DFT results

compound  space group  case  theory  remark  result  experiment
rhombohedral ordered Ge0.125Si0.875C  No. 160  -  PET-OMAD-S (machine-learned potential)  without LO-TO splitting  highest optical phonon frequency at Γ 889 1/cm  -
Ga2PAs  P3m1  at 1.5 GPa  GFN1-xTB (tight binding)  without LO-TO splitting  highest optical phonon frequency at Γ 313 1/cm  -
In2Ga3P4As  Imm2  +0.8% biaxial strain in the (010) plane  GGA-PBE  -  maximum distance from In to its first-shell neighbors 2.568 Å; strain perpendicular to the (010) plane -0.440 %  -
Ti3Nb2Al3  P63/mcm  -1.5% biaxial strain in the (10-10) plane  GGA-PBEsol  -  N(E) within ~0.4 eV of E_F 0.871 states/eV per atom; elastic strain energy 4.412 meV/atom; mean in-plane stress (negative in compression) -2.630 GPa  -
cubic NaGeI3  -  -  r²SCAN  -  average volume per atom 40 Å³ per atom  -
trigonal ZrWSe2Te2  No. 156  -  rVV10  -  average volume per atom 26 Å³ per atom  -
monoclinic Ni7PdGe4Si4  No. 6  -  GGA-PBE  -  d_min(Si–first shell) 2.297 Å; maximum distance from Si to its first-shell neighbors 2.674 Å  -
B2AsSb  P-4m2  -  PET-OMat-S (machine-learned potential)  -  lowest Γ-point phonon frequency excluding acoustic modes (imaginary reported as negative) 155.5 1/cm  -
rhombohedral CrZrN2  No. 166  -  GGA-PBEsol  -  average volume per atom 10 Å³ per atom  -
hexagonal Fe5Y  No. 191  -  GGA-PBEsol  -  N(E) within ~0.2 eV of E_F 0.867 states/eV per atom; spin polarization near the Fermi level 12.59 %; maximum local spin moment 2.034 μB  -
monoclinic ordered Ge0.3Si0.7  No. 8  -2.4% uniaxial strain parallel to [010]  RPBE  -  calculated minimum direct band gap 0.603 eV  -
orthorhombic Al4WTi  No. 38  -  PET-OMAD-S (machine-learned potential)  -  average volume per atom 15 Å³ per atom  -
tetragonal AgErOS  No. 119  -  r²SCAN  -  magnetic moment per atom 0.7 μB per atom  -
trigonal ordered Mg0.5Zn0.5O  No. 156  P3m1 configuration, 33% heteroatomic pairs  LAK  -  calculated band gap 2.2 eV  Mg0.5Zn0.5O (alloy): band gap 4.5 eV (film, metastable solid solution)
cubic AlMo3  No. 225  -  GGA-PBEsol  -  N(E) within ~0.2 eV of E_F 0.820 states/eV per atom; mean Fermi speed 4.510 10⁵ m/s; direction-averaged ω_p 5.872 eV; ρ_0λ averaged over transport directions 7.490 10⁻¹⁶ Ω m²  -
hexagonal ordered InSe0.5S0.5  No. 187  P-6m2 configuration, 0% heteroatomic pairs  r2SCAN+D3(BJ)-ATM  -  calculated band gap 1.0 eV  -
orthorhombic ordered W0.5Mo0.5Ge0.5Si1.5  No. 38  -  PET-OMat-S (machine-learned potential)  -  average volume per atom 14 Å³ per atom  -
GaAlN2  R-3m  -  GGA-PBEsol  -  B_0 248 GPa  -
trigonal ordered Ga0.875Al0.125P  No. 156  -2% (0001) biaxial strain  GGA-PBEsol  -  unit-cell parameter a 3.758 Å; c-axis length 25.49 Å; crystal density 4.063 g/cm³; mean nearest-neighbour distance 2.323 Å; d_min(P–first shell) 2.322 Å; maximum distance from P to its first-shell neighbors 2.369 Å  -
rhombohedral ordered In0.25Ga0.5Al0.25Sb  No. 160  -  GGA-PBE  -  crystal density 5.033 g/cm³; mean nearest-neighbour distance 2.713 Å; unit-cell parameter a 4.476 Å; c-axis length 43.83 Å; average nearest-neighbor distance at the 4-coordinate Sb site 2.741 Å  -
TiTe2  -  isolated sheet, in-plane strain: +3.6%, biaxial  DFT-LDA  -  E_vac − E_F 5.2 eV  -
AgCuAl2  Pmm2  +3% uniaxial strain along [001]  PBE+D4  -  N(E) within ~0.2 eV of E_F 0.255 states/eV per atom; mean Fermi speed 8.266 10⁵ m/s; elastic strain energy 3.484 meV/atom; σ_uniaxial (tensile > 0) 2.385 GPa  -
fluorite-type MgF2  -  at a pressure of 4 GPa  PBE+D4  -  average volume per atom 10 Å³ per atom  MgF2 (P42/mnm) at ambient pressure: volume 10.88 Å³/atom (diffraction)
AlAsO4  P3121  -  GGA-PBE  -  crystal density 3.149 g/cm³; mean nearest-neighbour distance 1.715 Å; unit-cell parameter a 5.141 Å; c-axis length 11.47 Å; average nearest-neighbor distance at the 4-coordinate As site 1.706 Å  density 3.32 g/cm³ (alarsite), a = 5.022, c = 11.215 Å (173 K, diffraction)